{"compound": "SnSi₇", "space_group": "Pm", "system": "biaxial ε∥ = +1.5%, (100) plane", "method": "GFN1-xTB (tight binding)", "remark": "doubtful: the gap is so narrow that the bands may be crossed or inverted", "calculated smallest direct gap [eV]": 0.217}
{"compound": "Cs₂Co₄Zn₂O₇", "space_group": "P4₂/mnm", "method": "r2SCAN", "largest spin moment on one atom [μB]": 2.580}
{"compound": "MnAl₂TiO₆", "space_group": "R3", "system": "lattice fixed to that of MnNi₂TiO₆", "method": "PBE", "calculated band gap [eV]": 0.87}
{"compound": "cubic perovskite LaAlO₃", "system": "under uniaxial strain of -1.6% in the [111] direction", "method": "PBE", "energy relative to the unstrained cell [meV/atom]": 3.327, "uniaxial stress, positive in tension [GPa]": -5.978}
{"compound": "Sc2GaAlO6", "space_group": "R3", "method": "MACE-MPA-0 (machine-learned potential)", "elastic constant C44 [GPa]": 85.86, "Poisson's ratio (Hill average)": 0.303, "longitudinal speed of sound in a polycrystal [km/s]": 8.236, "transverse speed of sound in a polycrystal [km/s]": 4.375, "elastic Debye temperature [K]": 661.8}
{"compound": "orthorhombic tridymite (SiO₂)", "space_group": "C222₁", "system": "uniaxial [100] strain of +1%, laterally clamped", "method": "PBEsol", "remark": "doubtful", "hole mass (harmonic mean over directions) [m_e]": 2.302}
{"compound": "CuIn₂", "space_group": "I4/mmm", "method": "RPBE", "density of states within about 0.2 eV of the Fermi level [states/eV per atom]": 0.421, "mean Fermi velocity [10⁵ m/s]": 11.42}
{"compound": "LiTaO₃", "space_group": "P4/mbm", "method": "PBE", "volume [Å³/atom]": 11.6, "measured": "LiTaO3 (R3c): volume = 10.57 Å³/atom (293 K, diffraction)"}